Computed values

Q: What does HSE06 hybrid DFT give for In4GeSb2Se in I-42m?
A: The volume is 32.3 Å³/atom.

Task: estimate the DFT (PBEsol) result for HgGaC4N4S4 in I-4.
Answer: volume 21.6 Å³/atom

Q: What does PET-MAD-S 1.6 (machine-learned potential) give for rhombohedral BiAlO3 ((11-20)-plane biaxial strain: +0.5%)?
A: The volume is 11.2 Å³/atom.

Q: What does r2SCAN meta-GGA give for chalcopyrite CuAlS2 in I-42d (+0.5% biaxial strain in the (001) plane)?
A: The volume is 18.4 Å³/atom.
When unstrained CuAlS2 (I-42d) is measured, the volume is 18.57 Å³/atom (diffraction).

Q: What does DFT (PBEsol) give for Hf2TiW3C2 in P3m1 ((0001)-plane biaxial strain: +0.75%)?
A: The volume is 14.8 Å³/atom.

Task: estimate the HSE06 hybrid DFT result for Fe3Co2PtNi2 in Fmmm (remark: doubtful: the cell isn't fully relaxed).
Answer: volume 12.5 Å³/atom

Task: estimate the vdW-DF2 result for Ag2O in R-3m ((0001)-plane biaxial strain: +1.2%).
Answer: volume 16.9 Å³/atom
As measured, unstrained Ag2O (Pn-3m) has a volume of 17.50 Å³/atom (diffraction).

Task: estimate the PET-OMat-S (machine-learned potential) result for Mn4TaNbO9 in P3c1.
Answer: volume 12.2 Å³/atom

Q: What does DFT (PBEsol) give for ScAu6Zn in C2/m (P4/mmm-type ordering)?
A: The volume is 16.9 Å³/atom.

Task: estimate the DFT-LDA result for Nb2MoRu in P4/mmm.
Answer: volume 15.7 Å³/atom

Q: What does PET-MAD-S 1.6 (machine-learned potential) give for IrTi4Al5 in P4/mmm?
A: The volume is 15.7 Å³/atom.

Task: estimate the PET-OMat-S (machine-learned potential) result for CrPt5 in Cmmm.
Answer: volume 15.1 Å³/atom

Task: estimate the SCAN+rVV10 result for Mn6Bi2P in P-62m.
Answer: volume 17.0 Å³/atom

Task: estimate the DFT (PBEsol) result for ordered Rb1.5K0.5CuAs in Pm.
Answer: volume 29.4 Å³/atom

Q: What does PET-OMAD-S (machine-learned potential) give for NaAgC2 in P42/mmc?
A: The volume is 21.2 Å³/atom.

Q: What does DFT (PBEsol) give for RbIn2TiCl6 in R3 ((0001)-plane biaxial strain: +0.75%)?
A: The volume is 30.4 Å³/atom.

Q: What does SevenNet-l3i5+D3(BJ) (machine-learned potential) give for ordered Ga0.75Al0.25Se0.5S0.5 in P3m1 (uniaxial strain ∥ [1-100]: +2.4%)?
A: The volume is 23.4 Å³/atom.

Task: estimate the PET-OMat-S (machine-learned potential) result for NiAuCuIn in P4222.
Answer: volume 15.2 Å³/atom

Q: What does SevenNet-0+D3(BJ) (machine-learned potential) give for ordered W0.5Mo0.5Se2 in P-6m2 (P-6m2 site ordering, fraction of unlike pairs = 0%)?
A: The volume is 20.1 Å³/atom.

Task: estimate the DFT (PBEsol) result for SrMgAg2Ga2 in P-3m1.
Answer: volume 21.4 Å³/atom

Q: What does SevenNet-0 (machine-learned potential) give for Ta2WCo5 in Pmmm (under 8 GPa)?
A: The volume is 12.4 Å³/atom.

Q: What does PET-MAD-S 1.6+D3(BJ) (machine-learned potential) give for TeAsI in P3m1?
A: The volume is 32.0 Å³/atom.

Task: estimate the optPBE-vdW result for ordered In0.25Ga0.5Al0.25Sb in Aem2.
Answer: volume 32.0 Å³/atom

Q: What does r2SCAN meta-GGA give for Pd4S in P-421c?
A: The volume is 15.0 Å³/atom.